Computed values

PBEsol+D3(BJ) gives orthorhombic ordered Mg₀.₅Zn₀.₅Te in Pna2₁, orthorhombic a cell volume per atom of 30 Å^3/atom. r2SCAN+D4 predicts that Ga6Te4SeS in Cm has a cell volume per atom of 28 Å^3/atom. PET-OMat-S (machine-learned potential) predicts that trigonal RbMnVBr₆ in P312, trigonal has a cell volume per atom of 35 Å^3/atom. GGA-PBEsol predicts that VPd6CuAu in Cm has a cell volume per atom of 14 Å^3/atom. r²SCAN gives MnPtCu2 in I4/mmm a cell volume per atom of 13 Å^3/atom. GGA-PBEsol predicts that monoclinic ordered MgHfPt₂Sb₁.₅As₀.₅ in C2, monoclinic has a cell volume per atom of 20 Å^3/atom. SevenNet-0 (machine-learned potential) predicts that orthorhombic Co₆CuAg in Pmm2, orthorhombic has a cell volume per atom of 12 Å^3/atom. PET-OMat-S (machine-learned potential) gives HgAuCu4Sb2S8 in Amm2 a cell volume per atom of 22 Å^3/atom. PET-MAD-S 1.6 (machine-learned potential) predicts that tetragonal Sr₂Zn₄AlSn₃ in P4̄m2, tetragonal has a cell volume per atom of 23 Å^3/atom. GGA-PBEsol gives Mg2GeO4 in Fddd a cell volume per atom of 11 Å^3/atom. As measured, Mg2GeO4 (Fd-3m) has a volume of 10.01 Å³/atom (diffraction). r²SCAN predicts that tetragonal LaAu₂Ag₂ in I4/mmm, tetragonal has a cell volume per atom of 22 Å^3/atom. r²SCAN gives orthorhombic ordered In₀.₂Ga₀.₈P₀.₈Sb₀.₂ in Imm2, orthorhombic a cell volume per atom of 23 Å^3/atom. PET-MAD-S 1.6+D3(BJ) (machine-learned potential) predicts that TaOsSb in F-43m has a cell volume per atom of 20 Å^3/atom. HSE predicts that γ-MnO₂ in C2/m, monoclinic (remark: not the ground state) has a cell volume per atom of 10 Å^3/atom. Experiment gives it a volume of 9.73 Å³/atom (diffraction). GGA-PBEsol gives monoclinic ordered Hg₀.₂Zn₀.₈Se₀.₂Te₀.₈ in Cm, monoclinic a cell volume per atom of 28 Å^3/atom. r2SCAN+rVV10 predicts that Mo2W2Cr9 in R3m has a cell volume per atom of 13 Å^3/atom.